DFT results

1. Ru<sub>5</sub>Al (P-62m, no. 189), keeping the Cu<sub>5</sub>Al lattice: HSE06 calculated band gap E<sub>g</sub> 0.00 eV
2. lanthanum fluoroselenide (Cmcm, no. 63): HSE06 length of lattice vector a 5.853 angstrom, lattice parameter b 12.59 angstrom, cell parameter along the c axis 4.354 angstrom, crystallographic density D<sub>x</sub> 4.905 g/cm3, average nearest-neighbor distance 2.623 angstrom, average distance from La to its 3 nearest neighbors 2.459 angstrom
3. rutile niobium(IV) oxide: LDA+U mean atomic volume 11.7 A^3/atom [experimental value: NbO2 (I41/a): volume 11.68 Å³/atom (diffraction)]
4. Cu<sub>2</sub>Al (Fm-3m, no. 225): PBEsol (remark: without LO-TO splitting) highest-frequency Γ mode without LO–TO splitting 330 cm⁻¹
5. Li2ThSnSe4 (P2/m), -3% biaxial strain in the (001) plane: PBEsol calculated direct gap E<sub>g</sub>,dir 0.650 eV
6. In2AlN3 (P3m1): r2SCAN length of lattice vector a 3.381 angstrom, cell parameter along the c axis 8.388 angstrom, crystallographic density D<sub>x</sub> 5.973 g/cm3, average nearest-neighbor distance 2.017 angstrom, shortest N–neighbor distance in the first coordination shell 1.857 angstrom, distance from nitrogen to the furthest atom in its first coordination sphere 2.189 angstrom
7. Ta<sub>5</sub>Nb (P4/mmm, no. 123): LDA average DOS within approximately ±0.2 eV of the Fermi level 1.365 states/eV per atom
8. SnCd<sub>2</sub>Zn<sub>3</sub>Te<sub>6</sub> (P3m1, no. 156): GW (G₀W₀@r²SCAN) calculated direct gap E<sub>g</sub>,dir 1.646 eV
9. barium hexafluorostannate (R-3m, no. 166): HSE06 mean atomic volume 15.5 A^3/atom
10. spinel CdIn2O4 (Fd-3m), +2.4% biaxial strain in the (111) plane: PBEsol+D3(BJ) calculated band gap E<sub>g</sub> 0.76 eV
11. Ti<sub>4</sub>AlSiN<sub>2</sub> (P-6m2, no. 187): r2SCAN average DOS within approximately ±0.2 eV of the Fermi level 0.437 states/eV per atom
12. Cu2ZnPbS4 (I-42m): PBEsol bulk modulus B<sub>0</sub> 73 GPa